Calculated properties

yttrium tritelluride (space group Cmcm, No. 63) | revTPSS | longitudinal elastic wave velocity 3.25 km s⁻¹ | transverse sound velocity 1.89 km s⁻¹ | T_Debye 192 K; vs lab value: Debye temperature = 184 K (in the charge-density-wave state, from the low-temperature heat capacity, on a single crystal)
half-Heusler titanium nickel stannide (space group F-43m, No. 216) | rev-vdW-DF2 | longitudinal elastic wave velocity 5.55 km s⁻¹ | transverse sound velocity 3.10 km s⁻¹ | T_Debye 398 K; vs lab value: Debye temperature = 417 K (calorimetric, low-temperature specific heat)
alpha-aluminium | vdW-DF-cx | longitudinal elastic wave velocity 6.70 km s⁻¹ | transverse sound velocity 3.40 km s⁻¹ | T_Debye 446 K; vs lab value: longitudinal speed of sound = 6300 m/s, or 6.3 km/s (293 K), transverse speed of sound = 3.04 km/s (approximate), Debye temperature = 375 K
TBCCO-2212 (space group I4/mmm, No. 139) | revPBE | longitudinal elastic wave velocity 4.16 km s⁻¹ | transverse sound velocity 2.32 km s⁻¹ | T_Debye 305 K; vs lab value: Debye temperature = 254 K
zinc blende boron monophosphide (space group F-43m, No. 216) | revPBE | longitudinal elastic wave velocity 11.3 km s⁻¹ | transverse sound velocity 7.39 km s⁻¹ | T_Debye 1053 K; vs lab value: Debye temperature = 985 K
cubic barium metastannate (space group Pm-3m, No. 221) | revPBE | longitudinal elastic wave velocity 5.90 km s⁻¹ | transverse sound velocity 3.52 km s⁻¹ | T_Debye 472 K; vs lab value: longitudinal speed of sound = 6373 m/s (ceramic, 95% dense, ultrasonic pulse-echo), transverse speed of sound = 3814 m/s (cubic, ceramic, ultrasonic pulse-echo), Debye temperature = 522 K (polycrystal, 95% dense, from elastic constants, ultrasonic pulse-echo sound speeds)
Cu (space group Fm-3m) | DFT-LDA | longitudinal elastic wave velocity 5.33 km s⁻¹ | transverse sound velocity 2.58 km s⁻¹ | T_Debye 382 K; vs lab value: longitudinal speed of sound = 5.01 km/s (298 K), transverse speed of sound = 2325 m/s (293 K), Debye temperature = 345 K (0 K, from elastic constants)
1T-HfTe2 (space group P-3m1) | rVV10 | longitudinal elastic wave velocity 2.70 km s⁻¹ | transverse sound velocity 1.60 km s⁻¹ | T_Debye 163 K